Fe2ZnAl (No. 139), spins alternating (110) planes | GGA-PBEsol | volume per atom: 12 Å^3/atom
LiAgCu4Ga2S8 (Amm2), -2% biaxial strain in the (010) plane | r²SCAN | volume per atom: 19 Å^3/atom
Ir3CuZn4 (No. 63) | r²SCAN | a: 6.016 angstrom | unit-cell edge length b: 11.86 angstrom | unit cell dimension c: 6.005 angstrom | ρ: 13.97 g/cm^3 | average nearest-neighbor distance: 2.578 angstrom
pyrochlore calcium pyrotantalate | r²SCAN | electron band mass: 0.71 m_e
Ti3W (No. 71) | TPSS | DOS within ~0.2 eV of EF: 1.366 states/eV per atom | Fermi velocity averaged over the Fermi surface: 2.649 10⁵ m/s
MgLa2GeO6 (No. 148), -1% biaxial strain in the (0001) plane | GGA-PBEsol | volume per atom: 11 Å^3/atom
Nb3VO8 (No. 47), -2.4% uniaxial strain along [100] | r²SCAN | a: 2.940 angstrom | unit-cell edge length b: 6.789 angstrom | unit cell dimension c: 6.867 angstrom | ρ: 5.544 g/cm^3 | average nearest-neighbor distance: 1.994 angstrom | shortest Nb nearest-neighbour distance: 1.982 angstrom
PuCo2 (Fd-3m) | PET-OMat-S (machine-learned potential) | volume per atom: 14 Å^3/atom; vs experiment: volume 14.55 Å³/atom (diffraction)